PBE+D3 run on Ba5CdO6 (space group Pmmm) finished: hole eff. mass (directional harmonic avg.) = 0.949 m₀
DFT-HSE06 run on InGaS3 (space group #161) (remark: doubtful: the step to a band edge, which was taken from another method's bands, may not hold here) finished: calculated minimum direct energy gap = 1.246 eV; vs measured: InGaS3 (P61): band gap 2.73 eV (imaging spectroscopic ellipsometry)
DFT-r2SCAN run on Hg2Zn2S3Se (space group #156) finished: cell length a = 4.013 angstrom, c-axis length = 13.47 angstrom
HSE06@PBE run on wurtzite ZnSe (space group P63mc), neutral Se vacancy, 36-atom cell finished: calculated largest spacing between adjacent energy levels near the Fermi level = 2.614 eV, calculated HOMO-LUMO gap = 2.614 eV; vs measured: undoped ZnSe (wurtzite, P63mc): band gap 2.8 eV (300 K, direct)
GLLB-SC run on GaS (space group #187), freestanding sheet, 4 layers finished: effective mass of electrons = 0.50 m₀
DFT-PBE run on In3GaN4 (space group Cm), Ge substituting for Ga, under +1.2% of biaxial strain in the (001) plane ({10-11} on the underlying hexagonal axes), 1 in 4 finished: cell length a = 12.85 angstrom, b-axis length = 3.526 angstrom, c-axis length = 6.036 angstrom, avg. dopant–NN distance (4 neighbors) = 1.969 angstrom, per-atom volume change ΔV/V_0 = 0.374 %
DFT-PBE run on Ag2PdO2 (space group #12), Bi-on-Pd substitution, 1 in 7 finished: cell length a = 5.507 angstrom, b-axis length = 10.36 angstrom, c-axis length = 3.148 angstrom, avg. dopant–NN distance (4 neighbors) = 2.379 angstrom, per-atom volume change ΔV/V_0 = 3.616 %
PBE+D3 run on Ga2AlP3 (100) surface (space group #119), 3.9 Å film (remark: doubtful: it includes the strain energy of another functional's geometry) finished: surface energy = 0.84 J/m²
DFT-PBEsol run on ThRu2Ge2 (100) surface (space group #139), 6.4 Å film finished: electronic DOS in a window of about ±0.2 eV centered on the Fermi energy = 0.852 states/eV per atom
DFT-PBEsol run on InSb (space group #205) finished: cell length a = 7.935 angstrom, theoretical density = 6.290 g cm⁻³, mean nearest-neighbour distance = 2.825 angstrom, minimum atomic pair distance r_min = 2.825 angstrom; vs measured: InSb (zincblende, F-43m): density 5780 kg/m³ (298 K)
DFT (LDA) run on SnSSe (space group #1), Ga-on-Sn substitution (next to 5 S and 1 Se), 1 in 8 (remark: doubtful: it includes the strain energy of another functional's geometry) finished: substitutional energy = 0.39 eV
DFT-PBE run on AlCu (10-10) surface (space group #166), 6.4 Å film finished: work function Φ = 4.29 eV
vdW-DF-C09 run on Bi4Sb2Te4S5, sheet finished: ionization potential (IP) = 5.50 eV
DFT-HSE06 run on Ge2N2O (space group Cmc21), (010) surface, 8.8 Å film finished: EA = 4.49 eV
DFT-PBEsol run on NaMoO3 (space group #167) finished: mean atomic volume = 11.4 Å³/atom
DFT (LDA) run on CsCl-type IrAl (110) surface, 8.4 Å film finished: mean nearest-neighbour distance = 2.531 angstrom, film thickness t from the outermost nuclear positions = 6.546 angstrom, minimum atomic pair distance r_min = 2.488 angstrom
RPBE run on C40 WSi2 (remark: doubtful: the gap is so narrow that the bands may be crossed or inverted) finished: calculated band gap = 0.02 eV; vs measured: WSi2 (hexagonal, P6222): band gap 0.4 eV (film, resistivity vs temperature)
DFT-PBE run on Ti2CO6 (space group #21) finished: calculated band gap = 3.10 eV
DFT-PBEsol run on ilmenite-type ZnSnO3 (space group R-3), (0001) surface, 18.7 Å film finished: mean nearest-neighbour distance = 2.003 angstrom, film thickness t from the outermost nuclear positions = 16.62 angstrom, minimum atomic pair distance r_min = 1.886 angstrom
DFT-PBE run on HfTiC (space group #65) finished: bulk modulus = 180 GPa
DFT-PBEsol run on TaNbC2 (11-20) surface (space group #166), 6.3 Å film finished: work function Φ = 4.19 eV
revPBE run on La2NiO4 (space group #69) (remark: doubtful) finished: mean atomic volume = 14.8 Å³/atom; vs measured: La2NiO4 (Cmce): volume 13.44 Å³/atom (diffraction)
DFT-PBEsol run on zinc-blende SiGe (space group F-43m), (110) surface, 11.8 Å film, hydrogen-capped finished: ionization potential (IP) = 4.43 eV
DFT-PBEsol run on Zn3SO2 (110) surface (space group #36), 5.1 Å film finished: EA = 4.24 eV
DFT-PBEsol run on TiSiO4 (space group #216), F-on-O substitution, 25% F (remark: doubtful) finished: highest spin moment of any atom = 0.869 μ_B
DFT (LDA) run on Pb2TeSe (space group #123) (remark: doubtful: it includes the strain energy of another functional's geometry) finished: E_mix (ref. PbTe and PbSe, both Fm-3m) = 34.49 meV atom⁻¹
DFT-PBE run on MoSi2-type TaNi2 (110) surface, 6.7 Å film finished: surface energy = 2.10 J/m²
DFT-PBE run on C54 TiSi2 (space group Fddd), (001) surface, 4.3 Å film finished: surface energy = 1.80 J/m²
DFT-PBE run on zinc-blende CdSe (110) surface (space group #216), 10.9 Å film finished: surface energy = 0.27 J/m²
PBE+D3(BJ) run on NbSn3S6Se2 (space group P-3m1) finished: electronic DOS in a window of about ±0.4 eV centered on the Fermi energy = 0.243 states/eV per atom
r2SCAN+D3(BJ) run on MgZnO2 (space group #156), neutral Mg-site vacancy, under +2% of biaxial strain in the (0001) plane, 36-atom cell finished: total spin magnetic moment of the cell = 2 μ_B, highest spin moment of any atom = 0.303 μ_B
WC run on FeCo, (110) thin film, about 10 Å thick finished: total magnetic moment per atom = 2.22 μB/atom